[DFT (PBEsol)] zincblende BP, neutral phosphorus-on-boron antisite, 32-atom supercell: calculated maximum gap around the Fermi energy = 0.505 eV, calculated gap between the highest occupied and lowest unoccupied levels = 0.000 eV [expt.: undoped BP (F-43m): band gap 2.0 eV (300 K)]
[DFT (PBEsol)] orthorhombic Ba2KAsBr2 (space group Amm2), substitutional lutetium impurity at the barium site, 1 of 8 replaced (remark: doubtful: the moment doesn't fit the electron count, so bands are partly filled on this k-mesh): total magnetization of the cell = 0.661 μ_B, highest spin moment of any atom = 0.077 μ_B
[BLYP] orthorhombic Zr2SrBaO6 (space group Amm2): electron band mass = 0.55 m_e
[BLYP] cubic AlRuMnTa (space group F-43m): highest spin moment of any atom = 0.731 μ_B
[DFT (PBE)] trigonal Bi3Se2S (space group P-3m1) (remark: doubtful): density of states within about 0.2 eV of the Fermi energy = 0.472 states/eV per atom
[DFT-LDA] α-cristobalite SiO2 (space group P41212), B substituting for Si, 1 in 8 (remark: doubtful: it includes the strain energy of another functional's geometry): ΔE_sub = 4.06 eV
[rev-vdW-DF2] trigonal VSe2 (space group P-3m1), 2D sheet, 1 monolayer (remark: not the ground state): density of states within about 0.2 eV of the Fermi energy = 0.657 states/eV per atom, spin polarisation near the Fermi level = -14.29 %, highest spin moment of any atom = 0.418 μ_B
[r2SCAN meta-GGA] zincblende AlP, (110) facet, slab thickness = 7.7 Å: ionization potential = 6.06 eV
[PBE+D3(BJ)] monoclinic Nb2Br5Cl3 (space group Cm): electron band mass = 1.91 m_e
[DFT-LDA] rhombohedral SnGe4SeTe4 (space group R3m), (11-20) facet, slab thickness = 4.2 Å: calculated smallest valence-to-conduction band gap at the same k-point = 0.903 eV
[DFT (PBEsol)] monoclinic Li6Cl5Br (space group P2/m), substitutional tellurium impurity at the chlorine site (site 2 of 3), 1 of 10 replaced (remark: doubtful: the moment doesn't fit the electron count, so bands are partly filled on this k-mesh): total magnetization of the cell = 0.777 μ_B, highest spin moment of any atom = 0.316 μ_B
[DFT (PBE)] trigonal Ga3PSb2 (space group P3m1), neutral phosphorus monovacancy, 24-atom supercell, referenced to the pure elements (remark: doubtful: it includes the strain energy of another functional's geometry): formation energy = 1.89 eV
[PBE+D3(BJ)] GeS2 (space group P42/nmc), sheet, 3 layers: cleaving energy = 0.33 J/m²
[DFT-LDA] orthorhombic HfZrO4 (space group Pmmn), (010) facet, slab thickness = 5.3 Å: ionization potential = 4.89 eV
[DFT (PBEsol)] wurtzite LiF (space group P63mc): unit cell dimension a = 3.098 angstrom, cell length c = 4.801 angstrom
[r2SCAN meta-GGA] monoclinic Ni5Pt3Si8 (space group Pm), neutral nickel monovacancy (site 4 of 5), 32-atom supercell: density of states within about 0.4 eV of the Fermi energy = 0.283 states/eV per atom
[PW91] Pb3SiGe2Sn2 (space group Fmm2) (remark: doubtful: it includes the strain energy of another functional's geometry): mixing enthalpy with respect to Pmm2 Si2GeSn and Pmm2 Pb2GeSn = 45.63 meV atom⁻¹
[MACE-MPA-0 (machine-learned potential)] monoclinic Al2Ag2SeS3 (space group C2): polycrystalline shear wave velocity = 2.043 km/s, Debye temperature Θ_D from the average sound velocity = 242.0 K
[DFT (PBEsol)] hexagonal ZrSiC2 (space group P63mc), substitutional lanthanum impurity at the zirconium site, 1 of 8 replaced: calculated gap between the highest occupied and lowest unoccupied levels = 0.000 eV
[DFT (PBEsol)] orthorhombic Nb2Zr2TiHfN6 (space group Amm2): density of states within about 0.4 eV of the Fermi energy = 0.413 states/eV per atom
[r2SCAN meta-GGA] rhombohedral Sn3Si5 (space group R3): E_f = 0.34 eV per atom
[HSE06@PBE] orthorhombic Sn2SSe (space group Amm2), 2D sheet, 4L (remark: doubtful): EA = 3.28 eV
[PBE+D3(BJ)] In2SeS (space group C2/m), sheet, 2 layers: EA = 3.97 eV
[HSE06 hybrid DFT] zinc-blende SiGe (space group F-43m), (110) surface, 15.8 Å film, hydrogen-capped: calculated smallest valence-to-conduction band gap at the same k-point = 1.534 eV